When Fr2PdPo2 [Immm] is calculated with r²SCAN+rVV10, the EFG Vzz (Fr) is 18.2 ×10²¹ V/m², the asymmetry parameter of the electric field gradient at Fr is 0.59, the EFG Vzz (Po) is -70.4 ×10²¹ V/m² and the asymmetry parameter of the electric field gradient at Po is 0.11.
We ran r²SCAN on Cu4Zn8Sn [I4/mmm] and found that its formation enthalpy is -0.02 eV per atom.
We ran r²SCAN+rVV10 on Ba6BiP3 [P2_1/m] and found that its P 3p electron count per atom (filled states) is 5.0 and its occupied P 3p band centre relative to the VBM is -1.31 eV.
When YMg2S3 [P-3m1] is calculated with r²SCAN, the Bader partial charge averaged over Y sites is 1.69 e, the Bader partial charge averaged over Mg sites is 1.71 e and the Bader partial charge averaged over S sites is -1.70 e.
When Ba3As2O [Pbam] is calculated with r²SCAN+rVV10, the Bader partial charge averaged over Ba sites is 1.34 e, the Bader partial charge averaged over As sites is -1.29 e and the Bader partial charge averaged over O sites is -1.45 e.
When IrOF2 [Pca2_1] is calculated with r²SCAN+rVV10 (remark: elastically unstable), the C11 is 215 GPa, the C12 is 26.9 GPa, the C13 is 98.0 GPa, the C22 is 86.4 GPa, the C23 is 25.4 GPa and the C33 is 205 GPa.
When Ba5LaPd4 [C2/m] is calculated with r²SCAN, the EFG Vzz (La) is 2.56 ×10²¹ V/m², the asymmetry parameter of the electric field gradient at La is 0.65, the abs(CQ) for La is 12.8 MHz and the highest nuclear quadrupole resonance frequency of lanthanum is 2.61 MHz.
We ran r²SCAN on DyAuIn [P-62m] and found that its bulk modulus K is 95 GPa.
We ran r²SCAN on Th2B2C3 [Pnnm] and found that its plasma frequency ωp is 2.84 eV, its r.m.s. Fermi speed is 4.85 ×10⁵ m/s, its ρλ is 31.7 ×10⁻¹⁶ Ω m², its lowest plasma frequency ωp is 1.35 eV, its max. plasma freq. is 4.04 eV and its product of bulk resistivity and mean free path (ρ0λ) along the optimal axis is 16.9 ×10⁻¹⁶ Ω m².
We ran r²SCAN on Fe2Pd9Ag [P4/mmm] and found that its EFG Vzz (Fe) is -0.42 ×10²¹ V/m², its asymmetry parameter of the electric field gradient at Fe is 0.00, its EFG Vzz (Ag) is 1.43 ×10²¹ V/m² and its asymmetry parameter of the electric field gradient at Ag is 0.00.
We ran r²SCAN+rVV10 on Cs2MnP2Se6 [P2_1/c] and found that its C46 is 0.7 GPa.
We ran r²SCAN+rVV10 on C6H7NO3S [Pca2_1] and found that its EFG Vzz (N) is 3.09 ×10²¹ V/m², its asymmetry parameter of the electric field gradient at N is 0.03, its abs(CQ) for N is 1.53 MHz, its highest nuclear quadrupole resonance frequency of nitrogen is 1.16 MHz, its EFG Vzz (S) is 1.68 ×10²¹ V/m² and its asymmetry parameter of the electric field gradient at S is 0.60.
We ran HSE on Tl2CuHgCl6 [C2/m] and found that its theoretical smallest direct band-gap energy Eg,dir is 2.44 eV and its theoretical band gap including spin-orbit coupling is 2.42 eV.
We ran r²SCAN on LiAlOS [Pmc2_1] and found that its dNN(Al–O) is 1.76 Å, its dNN(Li–O) is 2.13 Å and its dNN(Al–S) is 2.24 Å.
When PbAm2O2 [I4/mmm] is calculated with r²SCAN, the cell volume per atom is 21.7 Å³/atom.
We ran r²SCAN+rVV10 on GdSiTe3 [R-3] and found that its net spin moment is 0.00 μB/atom.
We ran r²SCAN on Y2Ru3Al [R-3m] and found that its real relative permittivity (n² − k²) at 633 nm is -5.3 and its absorptive part ε2 of the complex permittivity for 633 nm light is 22.
We ran r²SCAN+rVV10 on C11H10N4O3S2 [P-1] and found that its dNN(C–H) is 1.08 Å, its dNN(C–N) is 1.16 Å, its first-neighbor distance r(C–C) is 1.37 Å, its dNN(O–S) is 1.43 Å, its dNN(C–O) is 1.49 Å and its dNN(C–S) is 1.72 Å.
We ran r²SCAN on Sc2Pd5Ge [Pbam] and found that its partial DOS of Sc 3d states at EF per eV and Sc atom is 0.56, its partial DOS of Pd 4d states at EF per eV and Pd atom is 0.29, its partial DOS of Ge 4s states at EF per eV and Ge atom is 0.12 and its partial DOS of Ge 4p states at EF per eV and Ge atom is 0.54.
We ran r²SCAN on NdNi2Sb2 [I4/mmm] and found that its Nd 5d electron count per atom (filled states) is 2.4, its occupied Nd 5d band center relative to the Fermi level is -2.60 eV, its Ni 3d electron count per atom (filled states) is 9.0, its occupied Ni 3d band center relative to the Fermi level is -1.97 eV, its Sb 5s electron count per atom (filled states) is 1.6 and its occupied Sb 5s band center relative to the Fermi level is -10.56 eV.
We ran r²SCAN+rVV10 on RbLiHgBr4 [P21/m] and found that its abs(CQ) for Li is 0.021 MHz and its highest nuclear quadrupole resonance frequency of lithium is 0.010 MHz.
When BaPt2Sb2 [P4/nmm] is calculated with r²SCAN, the Ba 5p electron count per atom (filled states) is 6.0, the occupied Ba 5p band center relative to the Fermi level is -13.50 eV, the Pt 5d electron count per atom (filled states) is 9.2, the occupied Pt 5d band center relative to the Fermi level is -3.38 eV, the Sb 5s electron count per atom (filled states) is 1.7 and the occupied Sb 5s band center relative to the Fermi level is -9.78 eV.
When Ba3SmRhO6 [R-3c] is calculated with HSE (remark: 4f levels left out), the theoretical smallest direct band-gap energy Eg,dir is 3.79 eV.
We ran r²SCAN shifted to the HSE06 gap on SrSb2O6 [P6_3/mcm] and found that its long-wavelength refractive index is 1.78, its electronic dielectric constant is 3.16, its refractive index at 589 nm is 1.80, its birefringence in the long-wavelength limit is 0.045, its birefringence value (Δn) at λ = 589 nm is 0.048 and its Abbe value is 47.
When Au4GaSn [Cmc2_1] is calculated with r²SCAN, the density of states at the Fermi energy including spin-orbit interaction is 0.35 per eV per atom.
When MnCoIrSn [F-43m] is calculated with r²SCAN, the cell volume per atom is 14.6 Å³/atom.
We ran r²SCAN on CuInZrS3 [P2_1/m] and found that its C46 is 5.1 GPa.
When VO2 [I4/m] is calculated with r²SCAN+U, the shear modulus G is 51.0 GPa, the Young's modulus of elasticity is 137 GPa, the ν is 0.35, the crystallographic density Dx is 3.82 g/cm^3, the bulk modulus B is 146 GPa and the Ranganathan–Ostoja-Starzewski anisotropy index is 3.7. In experiments on VO2 (monoclinic M1, P21/c), the bulk modulus is 194 GPa (single crystal, 300 K, single-crystal XRD equation of state). In experiments on VO2 (monoclinic, P21/c), the density is 4.65 g/cm³ (X-ray density).
We ran r²SCAN on Zr5CuIn3 [P-62m] and found that its shear modulus G is 50.5 GPa, its Young's modulus of elasticity is 131 GPa, its ν is 0.29, its crystallographic density Dx is 7.43 g/cm^3, its bulk modulus B is 105 GPa and its Ranganathan–Ostoja-Starzewski anisotropy index is 0.23.
We ran r²SCAN+U on CsVO(PO4) [P2_12_12_1] and found that its VBM offset between the two spin channels is 1.73 eV and its spin splitting between the conduction band edges is 0.69 eV.
We ran r²SCAN+rVV10 on Ta2Sb5S12 [C2/m] and found that its theoretical band gap including spin-orbit coupling is 0.00 eV.
We ran r²SCAN+rVV10 on Na6SrI8 [Fm-3m] and found that its theoretical minimum direct band gap with spin-orbit coupling is 4.12 eV.